{"formula": "Mn3Fe3Ga2", "sg": "C2/m", "case": "+0.8% biaxial strain in the (010) plane", "xc": "DFT (PBEsol)", "calculated band gap [eV]": 0.00}
{"formula": "InTlTeSe", "sg": "Ima2", "xc": "DFT (PBEsol)", "heat of formation [eV per atom]": -0.40}
{"formula": "LiAsSe₂", "sg": "Cc, No. 9", "xc": "PET-OMAD-S (machine-learned potential)", "atomic volume [Å^3/atom]": 20.9, "observed": "volume 21.74 Å³/atom (100 K, diffraction)"}
{"formula": "indium monosulfide", "sg": "F4̄3m, No. 216", "case": "1.5 GPa", "xc": "PBE+D3(BJ)", "ρ [g/cm³]": 4.194, "nearest-neighbor distance averaged over all atoms [Å]": 2.663, "minimum pair distance r_min around In sites [Å]": 2.663, "observed": "InS (Pnnm) at ambient pressure: density 5.18 g/cm³"}
{"formula": "Ba2Sr3Cr5O15", "sg": "P4mm", "xc": "r2SCAN meta-GGA", "magnetization M [μB per atom]": 0.13}
{"formula": "27R-silicon carbide", "sg": "R3m, No. 160", "case": "uniaxial strain ε = +2% along [11̄00]", "xc": "GFN1-xTB (tight binding)", "orientationally averaged effective hole mass (harmonic average) [m0]": 0.863, "observed": "unstrained SiC (6H, P63mc): hole mass 1 m_e (single overall value)"}
{"formula": "Mg₄GeSiO₈", "sg": "P3m1, No. 156", "xc": "WC", "CBM effective mass [m0]": 0.40}
{"formula": "Ta₂AuAg", "sg": "Pmmm, No. 47", "xc": "DFT (PBE)", "heat of formation [eV per atom]": 0.16}
{"formula": "PtPd₅Ge₂Si", "sg": "Pm, No. 6", "case": "uniaxial strain ε = -2% along [100]", "xc": "DFT (PBE)", "atomic volume [Å^3/atom]": 15.2}
{"formula": "vanadium mononitride", "sg": "P6₃/mmc, No. 194", "xc": "DFT (PBEsol)", "heat of formation [eV per atom]": -1.31, "observed": "VN (Fm-3m): formation enthalpy -52 kcal/mol (298 K)"}
{"formula": "CsBiTi₂O₆", "sg": "P4/mmm, No. 123", "xc": "SCAN", "calculated smallest direct gap [eV]": 2.273}
{"formula": "CsBa₂PI₂", "sg": "P6̄m2, No. 187", "case": "sheared by +3.38% between the [0001] and [112̄0] axes", "xc": "PBE+D3", "calculated band gap [eV]": 1.14}
{"formula": "cubic CsPbF3", "sg": "Pm-3m", "case": "+1% biaxial strain in the (001) plane", "xc": "WC", "frequency of the lowest Γ-point optical mode (negative values denote imaginary frequencies) [cm⁻¹]": -47.77}
{"formula": "anatase TiO2", "sg": "I41/amd", "case": "+1% biaxial strain in the (001) plane", "xc": "GFN1-xTB (tight binding)", "calculated band gap [eV]": 1.72, "observed": "unstrained TiO2 (anatase, I41/amd): band gap 3.2 eV (bulk value)"}
{"formula": "CaAu₂Si₂", "sg": "I4/mmm, No. 139", "xc": "SCAN", "atomic volume [Å^3/atom]": 18.4, "observed": "volume 18.70 Å³/atom (diffraction)"}
{"formula": "GeSi₂O₆", "sg": "C222, No. 21", "case": "uniaxial strain ε = -0.75% along [001]", "xc": "DFT (PBEsol)", "a [Å]": 5.157, "unit cell dimension b [Å]": 9.079, "c-axis length [Å]": 5.624, "ρ [g/cm³]": 2.835, "nearest-neighbor distance averaged over all atoms [Å]": 1.630, "smallest first-neighbour distance of silicon [Å]": 1.614}